Calculated properties

compound  symmetry  case  method  remark  result  observed
NbBiCa2O6  C2/m  -  hybrid DFT (HSE06)  -  formation energy from the elements -2.53 eV/atom  -
GaAl3P3N  Pmm2  -  OFR2  -  computed smallest direct gap 1.000 eV  -
Fe2AsPTe2  P-1  -  hybrid DFT (HSE06)  -  ω_max(Γ) of the simulation cell 422.3 cm^-1; energy of mixing ΔE_mix (reference states: FePTe and FeAsTe, both in space group P21/c) 8.339 meV per atom  -
Al2ZnPtCa  I4mm  -  DFT (PBEsol)  -  B0 82 GPa  -
Al2In2NP3  Pmm2  +3% uniaxial strain along [010]  hybrid DFT (HSE06)  -  cell parameter a 3.887 Å; lattice constant b 7.892 Å; unit-cell parameter c 5.250 Å; mass density 4.027 g cm⁻³; avg. NN distance rNN 2.222 Å; shortest P–X distance (X in the first shell) 2.360 Å  -
Al4YSr  I-4m2  -  DFT (PBEsol)  -  lowest zone-centre optic mode frequency (negative when imaginary) 101.5 cm^-1  -
HfAl2  Cmmm  -  DFT (PBEsol)  without LO-TO splitting  top zone-centre optical mode 328 cm^-1  -
Pb3Zn2S3Se2  R-3m  -  hybrid DFT (HSE06)  -  computed VBM–CBM gap 0.59 eV  -
Pd2Re  Cmcm  on the lattice of ReNi2  DFT (r2SCAN)  -  lowest zone-centre optic mode frequency (negative when imaginary) 157.3 cm^-1  -
InS (indium(II) sulfide)  F-43m  -  optB88-vdW  -  formation energy from the elements -0.37 eV/atom  InS (Pnnm): formation enthalpy -33 kcal/mol, or -0.716 eV/atom (298 K)
ZnPt2MgBa  I-4m2  -  SCAN  -  volume 21.3 Å³/atom  -
zinc-blende ZnSe  -  +3% uniaxial strain along [001]  Stillinger-Weber (force field)  -  volume 23.0 Å³/atom  unstrained ZnSe (F-43m): volume 22.76 Å³/atom (diffraction)
cubic perovskite strontium ferrate(IV)  Pm-3m  -  MS-B86bl  -  net magnetization 0.73 μ_B/atom  saturation moment per atom 0.7 μB (in a saturating field, 4 K, pulsed-field magnetization along [111])
PbFeCo2  Fm-3m  -  SevenNet-0 (machine-learned potential)  -  formation energy from the elements 0.32 eV/atom  -
ThCs2Br6  P-3m1  -  DFT (r2SCAN)  doubtful: two programs disagree under PBEsol  linear birefringence (e-ray index minus o-ray index) -0.027  -
Mg2CdSc6Zn3  Cmmm  -  DFT (PBEsol)  -  volume 20.0 Å³/atom  -
AuTi3  Cmcm  on the lattice of Ti3Rh  r²SCAN+SOC  -  DOS within ~0.2 eV of EF 1.011 states/eV per atom  -
K3VO4 (tripotassium vanadate)  I-42m  -  DFT (r2SCAN)  -  volume 20.1 Å³/atom  volume 17.82 Å³/atom (diffraction)
ZnPd2Ti3  P4mm  -  DFT-LDA  -  net magnetization 0.05 μ_B/atom  -
Ag2SrTe2  I4/mmm  -  DFT (PBEsol)  -  lowest zone-centre optic mode frequency (negative when imaginary) 60.48 cm^-1  -
VZrSe4  C2/m  -  hybrid DFT (HSE06)  -  DOS within ~0.2 eV of EF 0.276 states/eV per atom; spin polarisation of the electronic states near the Fermi level 52.18 %; max. atomic spin moment ms 1.663 μB  -
AgAlS2 (silver aluminum disulfide)  P-4m2  -  MACE-MPA-0+D3(BJ) (machine-learned potential)  without LO-TO splitting  top zone-centre optical mode 467 cm^-1  -
ScSe  P-6m2  -  DFT (r2SCAN)  -  volume 20.7 Å³/atom  ScSe (Fm-3m): volume 20.09 Å³/atom (diffraction)
AlBNAs  Pmm2  -  DFT-LDA  -  DOS within ~0.2 eV of EF 0.202 states/eV per atom; mean carrier speed at the Fermi energy 8.034 10⁵ m/s  -